When Cs₂CdP₂O₇ (Pnma, orthorhombic) is calculated with HSE06, the computed band gap is 5.24 eV.

As measured, LaCuOSe (P4/nmm) has a band gap of 2.82 eV. When LaCuOSe (P4/nmm) is calculated with HSE06, the computed band gap is 2.68 eV.

We ran r²SCAN+rVV10 on Pb(OH)₂ (P2₁/m, monoclinic) and found that its computed band gap is 2.88 eV.

When Li₃OCl (R-3m, rhombohedral) is calculated with r2SCAN, the computed band gap is 5.43 eV.

When BaSnI (P-3m1, trigonal) is calculated with vdW-DF-cx, the computed band gap is 0.00 eV.

We ran HSE06 on NaGaI₂ (Cmcm, orthorhombic) and found that its computed band gap is 2.34 eV.

We ran r2SCAN on TiAsSeS (P-3m1, trigonal) and found that its computed band gap is 0.00 eV.

We ran HSE06 on Ac₂ZnTiO₆ (Fm-3m, cubic) and found that its computed band gap is 4.66 eV.

We ran r²SCAN+rVV10 on Rb₂PtI₄ (P4/mmm, tetragonal) and found that its computed band gap is 1.47 eV.

When HgZr₂TiS₆ (R-3m, rhombohedral) is calculated with r2SCAN, the computed band gap is 0.00 eV.

When Na₂BaSrAs₂ (P4/nmm, tetragonal) is calculated with r²SCAN+rVV10, the computed band gap is 0.74 eV.

We ran HSE06 on PbTaF₉ (C2/c, monoclinic) and found that its computed band gap is 2.75 eV.

When KCdP (P6₃/mmc, hexagonal) (start: r²SCAN) is calculated with GW (G₀W₀@r²SCAN), the computed band gap is 1.11 eV.

As measured, NaBiO3 (R-3) has an optical gap of 2.6 eV (at an unstated temperature). We ran HSE06 on ilmenite NaBiO3 (R-3) and found that its computed band gap is 2.79 eV.

We ran DD-RSH-CAM with spin-orbit coupling on BiICl₂ (P-1, triclinic) and found that its computed band gap is 3.18 eV.

We ran r2SCAN on YPdSi₃ (I4mm, tetragonal) and found that its computed band gap is 0.00 eV.